Calculated properties

## Sn₃GeS₂Se₆ (P3m1, No. 156), -2.4% uniaxial strain parallel to [1-100]
r2SCAN+D3(BJ) results
remark: without LO-TO splitting
highest phonon wavenumber at q = 0 (without LO–TO splitting): 339 cm-1

## Na2POF5 (Imm2)
DFT-PBEsol results
remark: without LO-TO splitting
highest phonon wavenumber at q = 0 (without LO–TO splitting): 1050 cm-1

## KTiF₂Cl₂ (P4/mmm, No. 123)
DFT (r2SCAN) results
remark: without LO-TO splitting
highest phonon wavenumber at q = 0 (without LO–TO splitting): 510 cm-1

## B2 CoSi
PET-OMat-S (machine-learned potential) results
remark: without LO-TO splitting
highest phonon wavenumber at q = 0 (without LO–TO splitting): 265 cm-1
lab value: CoSi (B20 cubic, P213): highest zone-centre phonon = 423.4 cm⁻¹ (single crystal, 40 K, inelastic neutron scattering)

## PdO₂ (R-3m, No. 166)
MACE-MPA-0+D3(BJ) (machine-learned potential) results
remark: without LO-TO splitting
highest phonon wavenumber at q = 0 (without LO–TO splitting): 510 cm-1

## NiSnSb (F-43m, No. 216)
N12 results
remark: without LO-TO splitting
highest phonon wavenumber at q = 0 (without LO–TO splitting): 144 cm-1

## Si₇Ge₉ (P3m1, No. 156), +2.4% uniaxial strain parallel to [0001]
DFT (r2SCAN) results
remark: without LO-TO splitting
highest phonon wavenumber at q = 0 (without LO–TO splitting): 480 cm-1

## CaAuZn₂Sn (I4mm, No. 107), cell parameters taken from CaAuZn₂Ge
DFT (r2SCAN) results
remark: without LO-TO splitting
highest phonon wavenumber at q = 0 (without LO–TO splitting): 219 cm-1

## NaAgS (Cmme, No. 67)
DFT (LDA) results
remark: without LO-TO splitting
highest phonon wavenumber at q = 0 (without LO–TO splitting): 349 cm-1

## BaAl₂O₄ (Ama2, No. 40)
DFT (r2SCAN) results
remark: without LO-TO splitting
highest phonon wavenumber at q = 0 (without LO–TO splitting): 946 cm-1

## Ag2HgSnSSe3 (Cm)
PET-OMAD-S (machine-learned potential) results
remark: without LO-TO splitting
highest phonon wavenumber at q = 0 (without LO–TO splitting): 305 cm-1

## Y₂AuCu (Amm2, No. 38)
DFT-PBEsol results
remark: without LO-TO splitting
highest phonon wavenumber at q = 0 (without LO–TO splitting): 159 cm-1